{"compound": "Ba2PdCuN", "space_group": "P4/mmm", "system": "C substituting for N, 1 in 6", "method": "SCAN+rVV10", "remark": "doubtful: it includes the strain energy of another functional's geometry", "ΔE_sub [eV]": 2.40}
{"compound": "Cs2PdH4", "space_group": "No. 136", "system": "(100)-oriented surface, 12.2 Å thick layer", "method": "MACE-MPA-0 (machine-learned potential)", "E_surf [J/m^2]": 0.26}
{"compound": "CuC4NH3I", "space_group": "P-1", "system": "Ag substituting for Cu, 1 in 4", "method": "r2SCAN+D3(BJ)", "computed widest DOS gap near the Fermi level E_F [eV]": 1.041, "computed HOMO-LUMO gap [eV]": 1.041, "measured": "undoped CuC4NH3I (P-1): band gap 2.28 eV (powder, diffuse reflectance)"}
{"compound": "PtGaAl4", "space_group": "I41/amd", "method": "LDA", "electronic DOS in a window of about ±0.4 eV centered on the Fermi energy [states/eV per atom]": 0.236}
{"compound": "NiAgSe3", "system": "(010)-oriented slab, about 12 Å thick, orientation given in the ordered crystal's axes, with sulfur in place of the outermost selenium", "method": "HSE06", "electronic DOS in a window of about ±0.2 eV centered on the Fermi energy [states/eV per atom]": 0.262, "near-E_F spin polarization [%]": 84.55, "highest spin magnetic moment among all atomic sites [μ_B]": 1.194}
{"compound": "monoclinic ZnMoO4", "system": "mercury atom occupying a zinc lattice site, 1-in-4 replacement", "method": "GGA-PBEsol", "ΔE_sub [eV]": 2.80}
{"compound": "La2SnPbO2", "space_group": "No. 99", "method": "r²SCAN", "ρ_calc [g/cm3]": 7.367, "mean nearest-neighbour distance [Å]": 2.645, "avg. distance from Sn to its 4 NNs [Å]": 3.179, "avg. distance from Pb to its 4 NNs [Å]": 3.179}
{"compound": "V2MoSe6", "space_group": "No. 12", "system": "nanosheet, 1L", "method": "rVV10", "work function φ [eV]": 5.31}